Calculated properties

| formula | symmetry | case | theory | remark | highest-frequency Γ mode without LO–TO splitting [cm-1] | experimental value |
|---|---|---|---|---|---|---|
| Cd1 Hg1 S3 Zn1 | P3m1 | - | Stillinger-Weber (force field) | without LO-TO splitting | 444 | - |
| SbGa3P4 | R3m | - | GFN1-xTB (tight binding) | without LO-TO splitting | 341 | - |
| Hf1 O6 Sn1 Sr2 | Fm-3m | pressure: 2 GPa | PBE | without LO-TO splitting | 824 | - |
| TlInS<sub>2</sub>-III | - | +2% (11-20) biaxial strain, out-of-plane dimension fixed | MACE-MPA-0 (machine-learned potential) | without LO-TO splitting | 267 | - |
| hexagonal MoP | - | +1.12% [1-100]/[11-20] shear strain | PBE | without LO-TO splitting | 399 | unstrained MoP (P-6m2): highest zone-centre phonon 409 cm⁻¹ (single crystal, Raman at room temperature) |
| In1 Ni2 P1 Ti2 | R3m | - | PBE | without LO-TO splitting | 319 | - |
| AsCuS2 | P3m1 | - | PBEsol | without LO-TO splitting | 349 | - |
| In1 Li1 O1 | P4/mmm | +0.8% equibiaxial strain in (110) | PET-MAD-S 1.6 (machine-learned potential) | without LO-TO splitting | 364 | - |
| Hg1 Mg1 S2 | R3m | - | LDA | without LO-TO splitting | 341 | - |
| Al1 Na1 Si1 | P4/nmm | - | PBE | without LO-TO splitting | 394 | - |
| h-BN | P6<sub>3</sub>/mmc | -1% equibiaxial strain in (0001) | rev-vdW-DF2 | without LO-TO splitting | 1402 | unstrained BN (hexagonal, P63/mmc): highest zone-centre phonon 1370 cm⁻¹ (Lorentz oscillator parameters from literature infrared data) |
| Hg1 S6 Te2 Zn7 | P3m1 | - | SevenNet-0 (machine-learned potential) | without LO-TO splitting | 296 | - |
| Al2 Th3 | P4/mbm | - | r2SCAN | without LO-TO splitting | 313 | - |
| Na3P | Fm-3m | - | PBEsol | without LO-TO splitting | 202 | - |
| Mg3 S4 Zn1 | Pm-3m | -2.25% (001) biaxial strain, out-of-plane dimension fixed | PET-OMAD-S+D3(BJ) (machine-learned potential) | without LO-TO splitting | 388 | - |
| tetragonal SrTiO<sub>3</sub> | I4/mcm | -1% equibiaxial strain in (001) | PBE | without LO-TO splitting | 803 | unstrained SrTiO3 (cubic perovskite, Pm-3m): highest zone-centre phonon 546 cm⁻¹ (earlier experimental reports) |
| As1 Fe1 Pt1 | P-62m | - | SevenNet-l3i5 (machine-learned potential) | without LO-TO splitting | 225 | - |
| Al2 Ni1 Ru1 | P4/mmm | -1% equibiaxial strain in (001) | PBEsol | without LO-TO splitting | 383 | - |
| Pt3 V1 | Pm-3m | - | PBEsol | without LO-TO splitting | 187 | - |
| wurtzite CdSe | P6<sub>3</sub>mc | +2% [0001] uniaxial strain, lateral dimensions fixed | PBEsol | without LO-TO splitting | 177 | - |
| Ge1 Si3 | R3m | +1% equibiaxial strain in (0001) | PET-OMat-S (machine-learned potential) | without LO-TO splitting | 475 | Si0.75Ge0.25 (diamond-type random alloy, Fd-3m): highest zone-centre phonon 502 cm⁻¹ (film, 300 K, Raman scattering) |
| Ba2 O9 Sn3 Sr1 | Cmmm | - | PBE | without LO-TO splitting | 716 | - |
| Ag1 La1 O1 Te1 | P3m1 | - | PBEsol | without LO-TO splitting | 336 | - |
| Al1 In2 N4 Sc1 | Pm | lattice fixed to that of In<sub>2</sub>GaAlN<sub>4</sub> | PBEsol | without LO-TO splitting | 686 | - |
| t-Te | - | +0.5% equibiaxial strain in (10-10) | PBEsol+D3 | without LO-TO splitting | 122 | unstrained Te (P3221): highest zone-centre phonon 141 cm⁻¹ (Raman at room temperature) |
| Cu1 O1 S1 Y1 | Pmm2 | - | PBEsol | without LO-TO splitting | 481 | - |
| Al1 Li1 O2 | R-3m | - | LDA | without LO-TO splitting | 876 | - |
| Ge1 Si2 Sn1 | R3m | - | PET-OMat-S (machine-learned potential) | without LO-TO splitting | 422 | - |
| As | Cmce | at 0.5 GPa | PBE+D3(BJ) | without LO-TO splitting | 252 | As (orthorhombic black-phosphorus type, Cmce) at ambient pressure: highest zone-centre phonon 257.9 cm⁻¹ (polarised Raman spectroscopy) |
| Au1 Ni2 Sn1 | F-43m | - | MACE-MPA-0 (machine-learned potential) | without LO-TO splitting | 161 | - |
| GeS | - | sheet, -3% biaxial strain in its plane | MACE-MPA-0 (machine-learned potential) | without LO-TO splitting | 300 | - |
| InAlPSb | Pmm2 | +2.4% uniaxial strain along [001] | PBEsol+D3(BJ) | without LO-TO splitting | 386 | - |